DFT results

NbWSe4 (space group Pmmn), neutral Nb vacancy, 24-atom cell | LDA | N(E) within ~0.4 eV of E$_{F}$ 0.555 states/eV per atom
KCdSb (space group P4/nmm), (100) surface, 7.2 Å film | RPBE | E$_{vac}$ − E$_{CBM}$ 2.7 eV
Hf$_{3}$TiMo$_{2}$N$_{6}$ (space group P$\bar{6}$2m) | PBE (remark: doubtful: it includes the strain energy of another functional's geometry) | E$_{form}$ -1.2 eV atom⁻¹
C15 CaPt2 (space group Fd-3m) | PW91 | N(E) within ~0.4 eV of E$_{F}$ 0.580 states/eV per atom
wurtzite MgTe (space group P63mc), (10-10) surface, 4.0 Å film | PBE | surface energy γ 0.2 J m-2
CdHgS$_{2}$(11$\bar{2}$0) (space group P3m1), 4.2 Å thick film | PBE | average nearest-neighbor distance 2.472 Å | separation of the film's two opposite outermost atomic planes 2.455 Å | shortest interatomic distance 2.470 Å
SnPtSe4, sheet, under -2% of biaxial strain in its plane | PBEsol | E$_{vac}$ − E$_{CBM}$ 4.6 eV
alpha-platinic oxide (space group P$\bar{3}$m1), freestanding sheet, 1 monolayer | r2SCAN+D3(BJ) | valence band maximum below the vacuum level 7.3 eV
Th$_{2}$SiGe (space group Pmc2$_{1}$) | PBEsol | bulk modulus 99 GPa
fluorite-type nickel disilicide, As$_\text{Si}$ center, substitution level 1/16 | r2SCAN | substitutional energy 0.9 eV
ZrSn$_{2}$S$_{6}$ (space group C2/m), freestanding sheet, N = 2 layers | LDA | valence band maximum below the vacuum level 6.8 eV
rutile zinc(II) fluoride (space group P4$_{2}$/mnm) | MACE-MPA-0 (machine-learned potential) | mean atomic volume 12 Å^3/atom; vs expt.: volume = 11.56 Å³/atom (293 K, diffraction)